Calculated properties

HSE06@PBE run on HfGeO4 [Cmmm] finished: theoretical band gap = 3.2 eV
HSE06@PBE run on Bi₃Sb₃Se₄Te₅ [Cm], 2D slab, 1L finished: theoretical band gap = 1.1 eV
DFT (r2SCAN) run on O₅TiW [Pmn2₁], (100) slab, t_film = 9.4 Å finished: theoretical band gap = 1.5 eV
HSE06+D3(BJ) run on cesium iodide [Fm3̄m], (001) slab, t_film = 11.7 Å finished: theoretical band gap = 4.8 eV; vs experiment: bulk CsI (Pm-3m): band gap = 6.0 eV
hybrid DFT (HSE06) run on H2NiO2 [P-3m1] finished: theoretical band gap = 4.6 eV; vs experiment: band gap = 3.5 eV (powder, UV-Vis diffuse reflectance edge)
hybrid DFT (HSE06) run on ClK₂PPb [Cmmm] (remark: doubtful: the step to a band edge, which was taken from another method's bands, may not hold here) finished: theoretical band gap = 0.0 eV
DFT (PBE) run on CdO₇P₂Zn [C2] finished: theoretical band gap = 3.2 eV
PBE0 run on Br₄MgZn [P1̄] finished: theoretical band gap = 5.4 eV
DFT (PBE) run on Hf₂O₈SiSn [Pm] finished: theoretical band gap = 2.8 eV
HSE06@PBE run on Cd4SSe3 [Cm], (010) surface, 8.7 Å film finished: theoretical band gap = 2.3 eV
RPBE run on Al3BN4, sheet finished: theoretical band gap = 3.4 eV
PBE0@PBE run on w-boron nitride finished: theoretical band gap = 7.3 eV; vs experiment: BN (hexagonal, P63/mmc): band gap = 6.4 eV (approximate)
DFT (r2SCAN) run on orthorhombic NiSiTi, (010) slab, t_film = 3.6 Å finished: theoretical band gap = 0.0 eV
HSE06@PBE run on rhombohedral molybdenum disulfide finished: theoretical band gap = 1.2 eV
DFT (PBEsol) run on tin [Cmcm] finished: theoretical band gap = 0.0 eV; vs experiment: Sn (α): band gap = 0.0 eV (300 K, direct)
DFT (r2SCAN) run on ferroelectric orthorhombic zirconia, (010) slab, t_film = 10.1 Å finished: theoretical band gap = 3.8 eV; vs experiment: bulk ZrO2 (phase not stated): band gap = 5.6 eV